Computed values

## rhombohedral Co2PtNi2(11-20) (R3m, no. 160), 5.1 Å film
DFT (PBE) results
electron work function: 4.23 eV

## orthorhombic NiS2(001) (Pnma, no. 62), 8.3 Å film
WC results
electron work function: 4.98 eV

## CoNiSi4, (11-20) surface slab, about 9 Å thick ({110} on the underlying cubic axes)
DFT (r2SCAN) results
electron work function: 5.07 eV

## WC-type VN(11-20) (P-6m2, no. 187), 8.1 Å film
DFT-LDA results
electron work function: 4.46 eV
lab value: VN (Fm-3m): work function = 3.56 eV

## VO2(R), (100) surface plane, 6.9 Å film
DFT-LDA results
remark: doubtful
electron work function: 5.90 eV
lab value: VO2 (P21/c): work function = 4.81 eV

## monoclinic SnGeSb4Se8 (Cm, no. 8), ultrathin sheet, 2 layers
DFT-LDA results
remark: doubtful
electron work function: 4.70 eV

## hexagonal MoN(11-20) (P6_3/mmc, no. 194), 7.0 Å film
DFT (r2SCAN) results
electron work function: 4.23 eV
lab value: MoN (phase not stated): work function = 5.33 eV (capacitor top electrode material)

## tetragonal CoCuAl(110) (I4mm, no. 107), 6.0 Å film
WC results
electron work function: 4.68 eV

## Sc2Pb, (10-10) surface slab, about 9 Å thick
DFT (PBEsol) results
electron work function: 3.31 eV

## FeSe (P4/nmm), sheet, 2 layers
RPBE results
remark: doubtful
electron work function: 4.25 eV
lab value: FeSe (P4/nmm): work function = 5.05 eV (on the (001) face, by laser photoemission, on a cleaved crystal)

## orthorhombic CoNiGeSi(110) (Pmm2, no. 25), 4.4 Å film
DFT (r2SCAN) results
electron work function: 4.91 eV

## tetragonal NbP(110) (I4_1md, no. 109), 4.7 Å film
DFT-LDA results
electron work function: 4.88 eV

## TiSe2, ultrathin sheet
DFT (r2SCAN) results
electron work function: 5.42 eV

## HfZrCO (R3m), (11-20) surface, 9.7 Å film
DFT (PBEsol) results
electron work function: 3.18 eV

## bcc Nb(110), 9.2 Å film
DFT (PBE) results
electron work function: 4.12 eV
lab value: work function = 4.63 eV ((110) face)

## Zr2NbMoC4 (C2/m), (010) surface, 8.0 Å film
DFT (PBEsol) results
electron work function: 3.63 eV

## tetragonal Hf3Ge2(100) (P4/mbm, no. 127), 7.2 Å film
DFT (PBE) results
electron work function: 3.89 eV

## B2 RhIn(110), 9.0 Å film
DFT (PBEsol) results
electron work function: 4.74 eV

## IrPtCoAl3 (P4mm), (110) surface, 6.1 Å film
DFT (PBE) results
electron work function: 5.01 eV

## tetragonal SrCu2As2(101) (I4/mmm, no. 139), 7.7 Å film
RPBE results
electron work function: 4.54 eV

## D023 ZrAl3(100) (I4/mmm, no. 139), 8.0 Å film
DFT (r2SCAN) results
electron work function: 4.31 eV
lab value: ZrAl3 (phase not stated): work function = 3.31 eV (1400 K, approximate)

## monoclinic Cu5Zn2(001) (C2/m, no. 12), 17.5 Å film
DFT-LDA results
electron work function: 4.72 eV

## Ni2B (I4/mcm), (100) surface, 5.0 Å film
DFT (PBEsol) results
electron work function: 4.24 eV

## rhombohedral C (R-3m, no. 166), ultrathin sheet, 5 layers
rev-vdW-DF2 results
electron work function: 4.45 eV
lab value: C (P63/mmc): work function = 4.8 eV (film, 7 layers, Kelvin probe force microscopy in ultra-high vacuum)